DFT results

PET-OMat-S (machine-learned potential) predicts that cubic AlP has a mean atomic volume of 20.9 Å³/atom.
PET-MAD-S 1.6 (machine-learned potential) predicts that 4H-SiC (P63mc (form 2) before relaxation) has a mean atomic volume of 10.4 Å³/atom. In experiments on SiC (R3m), the volume is 10.35 Å³/atom (diffraction).
PBE predicts that ZnTe (P6_3mc) has a mean atomic volume of 29.6 Å³/atom. Experiment gives ZnTe (F-43m) a volume of 28.22 Å³/atom (diffraction).
SevenNet-l3i5 (machine-learned potential) predicts that AlCr2B2 MAB phase has a mean atomic volume of 9.5 Å³/atom.
PBE+D3(BJ) predicts that Ga2Li2Se3Te (P3m1) has a mean atomic volume of 23.0 Å³/atom.
PET-OMat-S (machine-learned potential) predicts that Ti2Hf2C3N (R-3m) (biaxially strained by +2% in the (0001) plane) has a mean atomic volume of 11.6 Å³/atom.
PET-MAD-S 1.6 (machine-learned potential) predicts that Al3Nb2Ti3 (P6_3/mcm) has a mean atomic volume of 17.4 Å³/atom.
PBEsol gives VInC2 (R3m) a mean atomic volume of 13.6 Å³/atom.
r2SCAN gives Rh5B4 (P63/mmc) (-1% uniaxial strain along [11-20]) a mean atomic volume of 10.8 Å³/atom. As measured, unstrained Rh5B4 (P63/mmc) has a volume of 10.72 Å³/atom (diffraction).
PET-OMAD-S (machine-learned potential) predicts that AlSc2N3 (C2/m) has a mean atomic volume of 10.2 Å³/atom.
PBE predicts that CdGaInO4 (R3m) has a mean atomic volume of 13.5 Å³/atom.
PET-OMat-S (machine-learned potential) gives Ga3AlAs3Sb (Cm) (+1.6% uniaxial strain along [001]) a mean atomic volume of 25.5 Å³/atom.
PBE+U predicts that MoFeSr4O8 (Cmmm) has a mean atomic volume of 14.3 Å³/atom.
PET-OMat-S (machine-learned potential) gives Ni6FeMn (P4/mmm) (biaxially strained by +0.8% in the (001) plane) a mean atomic volume of 11.2 Å³/atom.
PBE+D3(BJ) predicts that SrGeAs2 (P3m1) has a mean atomic volume of 31.2 Å³/atom.
r²SCAN+D3(BJ) predicts that Zr3NbSe8 (Pmm2) has a mean atomic volume of 24.6 Å³/atom.
LDA gives Ga2InAlO6 (R3) a mean atomic volume of 10.0 Å³/atom.
r2SCAN gives AlNi (C2/m) (biaxially strained by +2% in the (010) plane) a mean atomic volume of 12.5 Å³/atom. As measured, unstrained AlNi (Pm-3m) has a volume of 11.96 Å³/atom (diffraction).
PBEsol predicts that Ga6Se7 (P2_1/m) has a mean atomic volume of 21.2 Å³/atom.
PBE+D3(BJ) gives NbWN2Cl2 (Cm) a mean atomic volume of 15.1 Å³/atom.
GFN1-xTB (tight binding) gives W2S3Se (P-6m2) (P-6m2 ordering, 15% unlike pairs) (remark: doubtful: it relaxed to a cell whose proportions differ from the given one's by over 8%) a mean atomic volume of 17.4 Å³/atom.
PBE+D3(BJ) gives CdSn3Cu2O6 (P4mm) (-0.75% biaxial strain in the (001) plane) a mean atomic volume of 14.7 Å³/atom.
rev-vdW-DF2 gives MoWTe4 (P-6m2) a mean atomic volume of 25.7 Å³/atom.
r2SCAN predicts that SnGePb6 (P-42m) has a mean atomic volume of 38.5 Å³/atom.